Computed values

At the r2SCAN level, Y2O2Se (space group #164) shows a shear modulus μ of 68 GPa and a tensile modulus of 170 GPa.

At the a hydrogen-like model (on r2SCAN+rVV10's band mass) level, H_{i} in 1T-Sc2CCl2 (space group #164) (remark: a hydrogen-like estimate) shows a position of the defect's donor level below E_CBM of 0.03 eV and a depth of the deepest CTL from the closest band edge of 0.03 eV.

At the r2SCAN+D4 level, Mo3O2S7 (space group #38) shows a ΔE_f of -0.98 eV atom⁻¹.

According to PBE, TiN has an average volume per atom of 9.6 Å³/atom. In the lab, it shows a volume of 9.51 Å³/atom (diffraction).

At the HSE06 level, BiBO3 (space group #62) shows a calculated minimum direct energy gap of 4.92 eV.

According to Quantum ESPRESSO (PBE, equivalent core), HO–Si–S–Si–NH2 dimers has an oxygen 1s binding-energy shift ΔE_B of -1.08 eV, a nitrogen 1s binding-energy shift ΔE_B of 0.37 eV, a Si 2p CLS (left atom) of 1.14 eV and a ΔE_B(Si 2p) of the right atom of 1.20 eV.

According to r2SCAN, MoSe2: monolayer MoSe2 with 3 H added and 2 Se removed, structure 70954f has an energy relative to the initial configuration of -3.68 eV.

According to our DFT code (PBEsol), SiC: 4H-SiC with 4 C and 1 H added, structure 6191be has an energy relative to the initial configuration of -6.71 eV.

At the r2SCAN level, Ra2FeNbO6 (space group #166) shows a ρ of 8.23 g/cm^3, an energy relative to the most stable decomposition products of 6 meV/atom and a cohesive energy E_c of 5.86 eV atom⁻¹.

At the DFT code (PBE-D4) level, Zn-ZIF with CH3 at the 2-position and H at the 4- and 5-positions of the linker shows a bulk modulus under hydrostatic strain of 8.45 GPa, a low-frequency dielectric constant of 2.08 and a ρ of 0.915 g/cm^3.

According to r2SCAN, Ba2YO3F (space group #129) has an average volume per atom of 18.6 Å³/atom.

At the HSE (25% exact exchange in Si, 33% in Ge) defect energies with mass action level, as-grown Ge:Ga (Ga concentration 10^19.63 cm⁻³, growth at 900 °C) (remark: an upper limit) shows a log10 of the number of compensating elementary charges per cm³ of 12.

According to r2SCAN, Mg(BF4)2 (space group #164) has a ρ of 2.57 g/cm^3, an energy relative to the most stable decomposition products of -42 meV/atom and a cohesive energy E_c of 5.21 eV atom⁻¹.

According to r2SCAN+rVV10, BaAl2Te4 (space group #125) has a net magnetic moment μ of 0.00 μB per atom.

At the r2SCAN level, ReO3-type ScF3 shows an ε_∞ (r2SCAN) of 2.12.

At the r2SCAN level, Zn2B3O6 (space group #217) shows an average volume per atom of 8.9 Å³/atom.

According to r2SCAN, CaHF (space group P42/mmc) has a net magnetic moment μ of 0.00 μB per atom.

According to r2SCAN, AlB2-type ThAl2 has a ρ of 6.75 g/cm^3, a cohesive energy E_c of 4.88 eV atom⁻¹ and a DOS(E_F) of 0.15 per eV per atom. In experiments on it, the density is 6.85 g/cm³ (AlB2 type, powder, X-ray density).

At the DFT code (LDA) level, Bi in the Cu matrix at +0.4 GPa and a temperature of 200 °C (remark: positive pressure is hydrostatic tension) shows a binding energy of the solute–vacancy pair of 0.786 eV, an energy barrier for exchange of 0.221 eV, an activation energy of diffusion of the solute of 1.40 eV and a log₁₀ solute diffusivity (cm²/s) of -16.99.

According to our DFT code (PBE), type-B NiSi2 on silicon doped at 2.5 × 10²⁰ cm⁻³ with indium occupying 1/3 of the sites in plane 2 has an electron injection barrier of 0.315 eV, an interfacial work of separation of 2.31 J m-2, a depth of the Fermi energy within the bands of the slab itself of 0.00 eV and a log10 of ρ_c for the p-type contact of -8.80 Ω cm².

At the PBE level, a (211)-oriented surface of Mo shows a surface energy γ of 2.92 J m-2. In experiments on Mo (Im-3m), the mean surface energy is 1.96 J/m² (solid-vapor, at the melting point).

According to PET-MAD, on structures that it relaxed and DFT didn't, a (101)-oriented surface of ScTcSi (space group #62) (remark: on (101), with the saddle 0.96 eV below the gas) has an energy barrier for dissociating gaseous N2 on the surface from a machine learning force field (MLFF), with structures optimised by the same model of 0.00 eV.

At the VASP (PBEsol with hybrid band edges) level, Nb-doped WSe2 (10^20.54 cm⁻³) grown at 1100 °C with an anion share of 0.6 shows a common logarithm of the number of holes per cubic centimeter of 20.54, an acceptor ionization energy of 0.139 eV, a log10 of the solid solubility limit in atoms/cm³ of 20.86 and a dopant supersaturation of -0.208 eV.

According to PBE, Sr2Pt2In (space group #71) has a net magnetic moment μ of 0.00 μB per atom.